First-principles data

When Hf2ZrSe6 [P-31m, No. 162] (at a pressure of 1.5 GPa) is calculated with r2SCAN+rVV10, the lowest optical phonon at the zone centre (negative if imaginary) is 59.94 cm⁻¹.
We ran WC on VC [P-6m2, No. 187] (+2% equibiaxial strain in (0001)) and found that its volume is 9.4 Å³ per atom. Measurements on unstrained VC (Fm-3m) find a volume of 9.14 Å³/atom (diffraction).